| Formula | Space group | System | measured | Method | Remark | Result |
|---|---|---|---|---|---|---|
| orthorhombic ordered Ga<sub>0.5</sub>Al<sub>0.5</sub>P | Pmc2<sub>1</sub> | +3.38% shear strain between [010] and [001] | - | GLLB-SC | - | electron effective mass 0.32 m_e |
| InGa4AlN6 | P3m1 | - | - | GFN1-xTB (tight binding) | - | lowest optical phonon at the zone centre (negative if imaginary) 45.06 cm⁻¹ |
| B1 magnesium monoxide | - | at 1.5 GPa | - | PBE+D3 | - | hole mass (harmonic mean over directions) 0.883 m_e |
| tetragonal ordered Sn<sub>0.75</sub>Ge<sub>0.25</sub> | P-4m2 | -2.4% biaxial strain in the (001) plane | - | DFT-PBE | - | lowest optical phonon at the zone centre (negative if imaginary) 40.26 cm⁻¹ |
| trigonal ordered Ga<sub>0.5</sub>Al<sub>0.5</sub>N | P3m1 | - | - | DFT (LDA) | - | volume 11 Å³/atom |
| rhombohedral FeO<sub>3</sub>Sb | R3c | - | - | LDA+U | - | largest spin moment on one atom 4.219 μB |
| orthorhombic BeCo<sub>2</sub>O<sub>3</sub> | Imm2 | -3% biaxial strain in the (001) plane | - | SevenNet-l3i5 (machine-learned potential) | - | energy relative to the unstrained cell 5.503 meV/atom; mean in-plane stress, positive in tension -2.921 GPa |
| orthorhombic ordered Si<sub>0.5</sub>Ge<sub>0.5</sub> | Pmma | - | Si0.5Ge0.5 (diamond-type random alloy, Fd-3m): highest zone-centre phonon 490 cm⁻¹ (film, 300 K, Raman scattering) | GFN1-xTB (tight binding) | without LO-TO splitting | highest zone-center phonon 433 cm-1 |
| GeSi7C8 | P3m1 | - | - | HSE06@PBE | - | calculated smallest direct gap 4.316 eV |
| lonsdaleite (C) | P63/mmc | +2% biaxial strain in the (0001) plane, other dimensions held | unstrained C (diamond, Fd-3m): hole mass 0.75 m_e (300 K, density-of-states) | rSCAN | - | hole mass (harmonic mean over directions) 0.416 m_e; energy relative to the unstrained cell 15.86 meV/atom; mean in-plane stress, positive in tension 24.78 GPa |
| GaSe | - | sheet | - | PBE+D4 | - | hole mass (harmonic mean over directions) 3.151 m_e |
| orthorhombic FeGaMg<sub>2</sub>O<sub>5</sub> | Ima2 | - | - | PBE+U | - | formation energy -2.4 eV/atom |